{"compound": "Hf2Pt2SSe7", "space_group": "P3m1", "method": "PBE+D3(BJ)", "volume [Å³ per atom]": 22}
{"compound": "TaZrC2", "space_group": "P-6m2", "system": "at a pressure of 6 GPa", "method": "PBE", "volume [Å³ per atom]": 14}
{"compound": "ZnSiO3", "space_group": "C2/m", "method": "PBE+D3(BJ)", "volume [Å³ per atom]": 10, "experiment": "ZnSiO3 (C2/c): volume 11.05 Å³/atom (diffraction)"}
{"compound": "Cu2PbSnTe4", "space_group": "I-4", "system": "+2.4% biaxial strain in the (100) plane", "method": "PBE+D3", "volume [Å³ per atom]": 33}
{"compound": "Mg4ZnO5", "space_group": "R-3m", "system": "-1.5% equibiaxial strain in (10-10)", "method": "rigid-ion Morse (force field)", "volume [Å³ per atom]": 9}
{"compound": "BaCaAs", "space_group": "I4/mmm", "method": "PBEsol", "volume [Å³ per atom]": 30}
{"compound": "Hf2ZrTiSe8", "space_group": "P-3m1", "system": "-1.2% equibiaxial strain in (0001)", "method": "optB88-vdW", "volume [Å³ per atom]": 25}
{"compound": "hexagonal indium(III) nitride", "system": "+2% equibiaxial strain in (10-10)", "method": "PBEsol", "volume [Å³ per atom]": 16, "experiment": "unstrained InN (P63mc): volume 15.39 Å³/atom (diffraction)"}
{"compound": "WMo2N3", "space_group": "C2/m", "method": "PBEsol", "volume [Å³ per atom]": 10}
{"compound": "Ca2PbBr6", "space_group": "P-3m1", "method": "PBE", "volume [Å³ per atom]": 32}
{"compound": "InCu7O4", "space_group": "C2/m", "method": "MACE-MPA-0 (machine-learned potential)", "volume [Å³ per atom]": 14}
{"compound": "HfZr3O8", "space_group": "I-42m", "method": "SevenNet-l3i5 (machine-learned potential)", "volume [Å³ per atom]": 12}
{"compound": "PtAuRuAl", "space_group": "Pmmm", "system": "at a pressure of 9 GPa", "method": "CHGNet 0.3.0 (machine-learned potential)", "volume [Å³ per atom]": 15}
{"compound": "cubic lanthanum aluminum oxide", "method": "PBEsol", "volume [Å³ per atom]": 11, "experiment": "volume 11.11 Å³/atom (diffraction)"}
{"compound": "Sr2BiFeO6", "space_group": "Fm-3m", "method": "PBEsol", "remark": "not the ground state; doubtful", "volume [Å³ per atom]": 13}
{"compound": "Co4GeSn", "space_group": "P-6m2", "method": "MACE-MPA-0 (machine-learned potential)", "volume [Å³ per atom]": 13}
{"compound": "LaIr3Si2", "space_group": "P6/mmm", "method": "PBEsol", "volume [Å³ per atom]": 17}
{"compound": "Au5Sn", "space_group": "R32", "system": "+1% uniaxial strain along [11-20]", "method": "PBE", "volume [Å³ per atom]": 19, "experiment": "unstrained Au5Sn (R32): volume 17.88 Å³/atom (diffraction)"}
{"compound": "Sr2ZrTiO6", "space_group": "I4/m", "system": "+0.5% strain applied along the [001] axis", "method": "r2SCAN", "volume [Å³ per atom]": 13}
{"compound": "molybdenum mononitride", "space_group": "P6_3/mmc", "method": "PET-OMat-S (machine-learned potential)", "volume [Å³ per atom]": 10, "experiment": "MoN (P63mc): volume 10.01 Å³/atom (diffraction)"}
{"compound": "wurtzite GaAs", "space_group": "P63mc", "method": "PBE", "volume [Å³ per atom]": 24, "experiment": "GaAs (F-43m): volume 22.59 Å³/atom (diffraction)"}
{"compound": "baddeleyite-type NbNO", "method": "PBEsol", "volume [Å³ per atom]": 11, "experiment": "volume 10.65 Å³/atom (diffraction)"}
{"compound": "InGaTe2", "space_group": "P3m1", "method": "rev-vdW-DF2", "volume [Å³ per atom]": 33}
{"compound": "Sn2CS", "space_group": "P6_3/mmc", "method": "r2SCAN", "volume [Å³ per atom]": 18}